L12 ZrIr3: calculated and measured properties

Volume. Calculations give 15.47 Å³/atom with r2SCAN, 15.26 Å³/atom with HSE06, 15.72 Å³/atom with PBE, 15.84 Å³/atom with SevenNet-0 (machine-learned potential), 15.32 Å³/atom with OFR2, 15.88 Å³/atom with MACE-MPA-0 (machine-learned potential), 15.88 Å³/atom with revPBE, 15.92 Å³/atom with RPBE, 15.28 Å³/atom with rMS-RPBEl, 14.94 Å³/atom with LDA, 15.23 Å³/atom with PBEsol, 15.77 Å³/atom with PW91, 15.44 Å³/atom with r²SCAN+rVV10 and 15.35 Å³/atom with vdW-DF-cx. Measurements give 15.29 Å³/atom (diffraction) and 15.33 Å³/atom (diffraction).

Lattice constant a. Calculations give 3.955 Å with r2SCAN, 3.933 Å with PBEsol and 3.977 Å with PBE. Experiment gives 3.94 Å (L1_2) and 3.943 Å (diffraction).